Simulation summary

HSE06 run on ScAlCO (No. 166) finished: computed least direct gap = 2.42 eV
HSE06 run on Ag₂HgGeSe₄ (No. 121) finished: computed least direct gap = 0.49 eV
HSE06 run on KSn₃As₃ (No. 62) finished: computed least direct gap = 1.11 eV
HSE06 run on In₄Sn₃O₁₂ (No. 2) finished: computed least direct gap = 2.87 eV [experiment: In4Sn3O12 (R-3): optical gap 3.5 eV (rough estimate from transmission spectrum, degenerate n-type sputtered film, optical transmission)]
HSE06 run on Ti3Sn7O20 (Cmmm) finished: computed least direct gap = 3.70 eV
HSE06 run on Ba₂SiTe₄ (No. 11) finished: computed least direct gap = 1.90 eV
r2SCAN+U run on Ni₂V₄O₉ (No. 9) finished: computed least direct gap = 0.46 eV
HSE06 run on CsTe₄ (No. 14) finished: computed least direct gap = 0.90 eV, computed band gap with spin-orbit coupling = 0.77 eV
r2SCAN run on NaInO2 (R-3m) finished: computed least direct gap = 2.77 eV [experiment: band gap 3.9 eV (rhombohedral delafossite, powder, diffuse reflectance spectroscopy)]
HSE06 run on Nd₃Cu₃Bi₄ (No. 220) (remark: 4f levels left out) finished: computed least direct gap = 0.58 eV
HSE06 run on Na₂LiP₃O₉·4H₂O (No. 2) finished: computed least direct gap = 7.24 eV
HSE06 run on CdGaSbTe (No. 160) finished: computed least direct gap = 0.60 eV, computed band gap with spin-orbit coupling = 0.33 eV
r2SCAN+U run on copper(II) metavanadate (No. 2) finished: computed least direct gap = 2.35 eV
HSE06 run on NaLa₂OsO₆ (No. 14) finished: computed least direct gap = 2.60 eV, density = 7.25 g/cm³, energy above competing phases = -36 meV/atom
HSE06 run on CaZrN₂ (No. 141) finished: computed least direct gap = 0.94 eV
HSE06 run on CsSb₂S₄ (No. 2) finished: computed least direct gap = 2.45 eV
HSE06 run on disodium ditungstate (No. 36) finished: computed least direct gap = 3.86 eV, computed band gap with spin-orbit coupling = 3.53 eV
PBE0 run on GaV₃O₈ (No. 8) finished: computed least direct gap = 3.02 eV, density = 4.28 g/cm³, energy above competing phases = 30 meV/atom
HSE06 run on α-silver gallate finished: computed least direct gap = 3.42 eV [experiment: AgGaO2 (β, cristobalite structure, Pna21): band gap 2.18 eV]
HSE06 run on Bi₂Ga₄O₉ (No. 55) finished: computed least direct gap = 4.28 eV [experiment: band gap 2.75 eV (powder)]
HSE06 run on Li₂BaTe₂ (No. 62) finished: computed least direct gap = 2.47 eV
HSE06 run on Cd₄TeSeS₂ (No. 121) finished: computed least direct gap = 1.59 eV, computed band gap with spin-orbit coupling = 1.43 eV
HSE06 run on BeAl2SiN4 (Pmn21) finished: computed least direct gap = 6.49 eV
HSE06 run on Ru₂CrGe (No. 225) finished: computed least direct gap = 0.35 eV
HSE06 run on MgZnSe2 (I-42d) finished: computed least direct gap = 3.01 eV
HSE06 run on cubic perovskite thallium magnesium trifluoride finished: computed least direct gap = 5.37 eV, computed band gap with spin-orbit coupling = 5.02 eV
HSE06 run on Hf₂TiO₆ (No. 60) finished: computed least direct gap = 5.15 eV
HSE06 run on Cd₃Te₂S (No. 156) finished: computed least direct gap = 0.99 eV
HSE06 run on Sr₂RhNbO₆ (No. 148) finished: computed least direct gap = 2.92 eV
HSE06 run on KTe₃O₆F (No. 148) finished: computed least direct gap = 4.47 eV
HSE06+D3 run on churchite-(Y) (YPO₄·2H₂O) finished: computed least direct gap = 7.92 eV, density = 3.23 g/cm³, energy above competing phases = 25 meV/atom [experiment: density 3.05 g/cm³ (weinschenkite, gypsum type, calculated from X-ray cell, pure artificial material)]
r2SCANh run on PbO (P4/nmm) finished: computed least direct gap = 3.07 eV, density = 8.74 g/cm³ [experiment: smallest direct gap 2.84 eV (300 K, optical absorption), density 9.36 g/cm³ (red, 298 K)]